Simulation summary

formula & space group & case & functional & remark & result & measured \\
\hline
Ca$_2$Co$_2$BSi & Immm, #71 & - & PET-OMAD-S (machine-learned potential) & - & lowest optical phonon at the zone centre (negative if imaginary) 46.02 cm⁻¹ & - \\
ordered Hf$_{1.5}$Zr$_{0.5}$In & P$\bar{3}$m1, #164 & - & HSE06 & - & volume 21.9 Å³ per atom & - \\
SrCaLa2Pt8 & C2/m & - & vdW-DF2 & - & density of states within about 0.4 eV of the Fermi level 0.605 states/eV per atom; energy of mixing from CaLaPt4 and SrLaPt4 in the Immm structure 3.193 meV/atom & - \\
BaSe & R3m, #160 & - & PBEsol & - & lowest optical phonon at the zone centre (negative if imaginary) 66.16 cm⁻¹; mean lattice thermal conductivity at 300 K 3.347 W/(m K); lattice thermal conductivity across the c axis at 300 K 3.334 W/(m K); lattice thermal conductivity along the c axis at 300 K 3.372 W/(m K); mean lattice thermal conductivity at 300 K with a single isotope of each element 3.389 W/(m K) & - \\
Pb$_5$GeTe$_6$ & C2/m, #12 & - & r²SCAN & - & density 7.736 g/cm³; mean distance to the nearest neighbour 3.142 Å; lattice constant a 7.904 Å; lattice constant b 13.67 Å; lattice constant c 7.897 Å; β of the conventional cell 109.4 ° & - \\
Ba$_2$NiLi & R3m, #160 & - & rVV10+SOC & - & density of states within about 0.2 eV of the Fermi level 1.029 states/eV per atom & - \\
Cs$_2$OsO$_2$F$_4$ & C2/m, #12 & - & PBEsol & - & shear modulus (Hill average) 10.27 GPa; Young's modulus (Hill average) 26.67 GPa; Poisson's ratio (Hill average) 0.298; longitudinal speed of sound in a polycrystal 2.526 km/s; transverse speed of sound in a polycrystal 1.354 km/s & - \\
LuNiGa & P$\bar{6}$m2, #187 & on the lattice of LaNiGa & PBEsol & - & density of states within about 0.2 eV of the Fermi level 0.786 states/eV per atom; mean Fermi velocity 5.075 10⁵ m/s; largest spin moment on one atom 0.000 μB & - \\
ordered ZnS$_{0.8}$Te$_{0.2}$ & P3m1, #156 & -3% uniaxial strain along [1-100] & HSE06 & - & volume 21.4 Å³ per atom & - \\
monoclinic In₂SSeTe & P2₁/m, No. 11 & - & r2SCAN+D3(BJ) & - & mean distance from the In site to its first shell of neighbours 2.810 Å & - \\
ordered Sr$_3$As$_{1.5}$P$_{0.5}$ & Cm, #8 & - & PET-MAD-S 1.6 (machine-learned potential) & doubtful: it relaxed to a cell whose proportions differ from the given one's by over 8% & volume 33.0 Å³ per atom & - \\
YSeO$_3$F & P2$_1$/m, #11 & +1.5% uniaxial strain along [100], other dimensions held & G0W0+BSE & - & binding energy of the lowest direct exciton 1.628 eV; energy of the lowest bright exciton 5.192 eV; refractive index at 589 nm with excitons 1.749 & - \\
BaIrGe$_3$ & Fmm2, #42 & - & HSE06 & - & density of states within about 0.4 eV of the Fermi level 0.328 states/eV per atom & - \\
BaAl2AgSi & I4mm & - & PET-OMAD-S (machine-learned potential) & - & volume 21.6 Å³ per atom & - \\
RbSnInF6 & P1 & - & r²SCAN & doubtful & volume 17.4 Å³ per atom & - \\
KIrSe$_2$ & R$\bar{3}$m, #166 & - & BLYP & - & volume 24.7 Å³ per atom & - \\
SrSbBiO$_6$ & P312, #149 & -3% uniaxial strain along [11-20] & PBEsol & - & volume 15.1 Å³ per atom & - \\
InAl$_2$As$_3$ & Imm2, #44 & -3.6% biaxial strain in the (001) plane, other dimensions held & HSE12 & - & calculated band gap 2.03 eV & - \\
Bi4Te3S3 & Pmn21 & - & r2SCAN+D3(BJ) & - & formation energy -0.32 eV per atom & - \\
KTl$_3$F$_4$ & Pm, #6 & - & HSE06 & - & calculated band gap 3.89 eV & - \\
rock-salt ZnO & Fm$\bar{3}$m, #225 & - & vdW-DF3-opt1 & - & volume 9.8 Å³ per atom & ZnO (P63mc): volume 11.90 Å³/atom (293 K, diffraction) \\
TaNbMoRh & P4mm & - & vdW-DF3-opt2 & - & density of states within about 0.2 eV of the Fermi level 0.750 states/eV per atom; mean Fermi velocity 3.962 10⁵ m/s & - \\
AgSn2 & I4/mcm & - & r2SCAN+SOC & - & volume 23.7 Å³ per atom & - \\
ScAu$_5$ & P$\bar{6}$2m, #189 & - & revTPSS & - & volume 17.4 Å³ per atom & - \\